Formula; Space group; Case; Functional; Remark; Result; observed
Zn3Hg2S4Te; Imm2; +0.8% biaxial strain in the (001) plane; Stillinger-Weber (force field); -; "strain energy per atom 0.895 meV per atom; avg. in-plane stress (+ = tension) 0.771 GPa"; -
ordered Rb0.5K0.5Cu2Cl2I; Pm; (100) plane strained biaxially by +3%; HSE06; -; "lattice constant a 7.168 Å; b 5.617 Å; c 9.307 Å; density 3.721 g/cm³; average nearest-neighbor distance 2.564 Å; minimum first-shell coordination distance d_min of Cu 2.381 Å"; -
PbNb6O16; Amm2; -; LDA; doubtful: it includes the strain energy of another functional's geometry; enthalpy of formation -2.77 eV atom⁻¹; -
Ir2Ag3Cu2; C2/m; -; LDA; doubtful: it includes the strain energy of another functional's geometry; enthalpy of formation 0.36 eV atom⁻¹; -
VPt4Se8Te2; P3m1; -; rVV10; -; "DOS within ~0.4 eV of EF 0.420 states/eV per atom; spin polarisation in the vicinity of the Fermi level 36.26 %; G_VRH 24.82 GPa; VRH-averaged elastic modulus E 63.94 GPa; elastic stiffness c11 130.3 GPa; elastic stiffness c12 51.88 GPa"; -
C16H12N8Te2; P-1; -; SOGGA; doubtful; electron effective mass 5.25 m₀; -
CaCdNb4O12; C2/m; -0.5% [010] uniaxial strain; HSE06; -; cell volume per atom 13.0 Å³ per atom; -
3R-MoSe2; R3m; +2% [0001] uniaxial strain; rev-vdW-DF2; -; electron effective mass 0.60 m₀; MoSe2 (1H monolayer, P63/mmc): electron mass = 0.8 m_e (monolayer, temperature dependence of Shubnikov-de Haas oscillation amplitude)
Y2ScInAs4; I-4m2; -; r2SCAN; -; "density 5.612 g/cm³; average nearest-neighbor distance 2.829 Å; lattice constant a 5.737 Å; c 11.46 Å; mean bond length between the As site and its 6 nearest neighbours 2.868 Å"; -
orthorhombic MoF6; -; +0.75% [001] uniaxial strain; evGW0@r2SCAN; -; theoretical smallest valence-to-conduction band gap at the same k-point 8.203 eV; -
Mn4FePtNi4; P4mm; -; PBEsol; without LO-TO splitting; maximum zone-center phonon frequency (no LO-TO splitting) 291 cm-1; -
La4CuO7; C2/m; -; PBEsol+DMFT; -; "maximum dynamically screened moment of a d shell in the paramagnetic state 0.100 Bohr magnetons; maximum instantaneous local moment of a d shell 0.742 Bohr magnetons; m*/m_band 1.406"; -